First-principles data

Task: estimate the G0W0 from r2SCAN, plus r2SCAN's shift by spin-orbit coupling result for Pb₂O₃ (space group P2₁/c) (at the r2SCAN geometry).
Answer: calculated energy gap 2.2 eV

Task: estimate the r2SCAN result for AsSeI (space group P2₁/c).
Answer: a 9.279 angstrom, b-axis length 4.262 angstrom and lattice parameter c 13.450 angstrom

Q: What does AM05 give for rock salt EuS?
A: The average volume per atom is 24 Å³/atom.
Experimentally, it has a volume of 26.58 Å³/atom (diffraction).

Q: What does PBEsol give for Bi₁₂TiO₂₀ (space group I23)?
A: The a is 10.141 angstrom.
Measurements on it find a = 10.176 Å (γ, bcc sillenite).

Q: What does optB88-vdW give for MgNi₃C (space group Pm3̄m)?
A: The compressional wave velocity vp is 6.19 km s⁻¹, the transverse sound speed cT is 2.83 km s⁻¹ and the Debye temp. is 412 K.
Experimentally, it has a Debye temperature of 284 K (calorimetric, T³ term of the low-temperature heat capacity).

Task: estimate the r2SCANh result for Cs₃Cu₂I₅ (space group Pnma).
Answer: a 10.282 angstrom, b-axis length 11.740 angstrom and lattice parameter c 14.460 angstrom
When it is measured, a = 10.147, b = 11.675, c = 14.386 Å (diffraction, on the paper's own axes).

Task: estimate the BEEF-vdW result for Rb₂ZrF₆ (space group P3̄m1).
Answer: a 6.321 angstrom and lattice parameter c 5.004 angstrom
Experiment gives it a = 6.16, c = 4.82 Å (diffraction).

Q: What does RPBE give for Pb₃(B₃O₇)(NO₃) (space group Pnma) (remark: it relaxed far from the starting structure)?
A: The average volume per atom is 16 Å³/atom.
Measurements on it find a volume of 13.46 Å³/atom (293 K, diffraction).